Simulation summary

CsCd4P3 (P4/mmm, #123), neutral V_{P} center (4-fold site), vs. pure elements, 32 atoms/cell by DFT (PBEsol) (remark: doubtful) → defect formation energy 1.3 eV
stannite copper cadmium tin sulfide by hybrid DFT (HSE06) → computed gap between filled and empty levels 1.050 eV
Zr6TiC7 (C2/m, #12), Hf_{Zr} center (site 1 of 3), site fraction 1/18 by r2SCAN+SOC → density of states within about 0.4 eV of the Fermi level 0.142 states/eV per atom
UIrSi3 (I4mm, #107), (100) facet, 8.2 Å thick layer by MS-PBEl → computed band gap 0.0 eV; vs measured: bulk UIrSi3 (I4mm): band gap 0 eV (a metal, no gap)
gillardite (H6Cu3NiO6Cl2), neutral O_{i} center, vs. pure elements, 36 atoms/cell by DFT (LDA) (remark: doubtful: it includes the strain energy of another functional's geometry) → defect formation energy 0.1 eV
Ba2PtSi (R3m, #160), (11-20) facet, 6.5 Å thick layer by r2SCAN+SOC → density of states within about 0.2 eV of the Fermi level 0.997 states/eV per atom
CaMg2Co9 (C2/m, #12), Ag_{Mg} center, site fraction 1/6 by MACE-MPA-0 (machine-learned potential) → substitution energy 0.9 eV
Cs2CuAuI6 (I4/mmm, #139) by DFT (r2SCAN) → hole mass (harmonic mean over directions) 0.381 m_e
MgHfTi2O7 (C2, #5), neutral Ti_{i} center, supercell of 33 atoms by DFT (PBEsol) (remark: doubtful: two programs disagree under PBEsol) → net spin moment of the cell 2 μB
CoPt3 (P4/mmm, #123), (110) facet, 5.8 Å thick layer by PBEsol+DMFT → largest lasting moment of a d shell in the paramagnet 1.854 μB, largest instantaneous moment of a d shell 2.010 μB
PdAuSn (I4mm, #107), Cu_{Au} center, site fraction 1/9 by hybrid DFT (HSE06) → substitution energy 0.0 eV
CoPtNi3 (R3m, #160), (11-20) facet, 7.7 Å thick layer by DFT (LDA) → net moment 0.8 μB/atom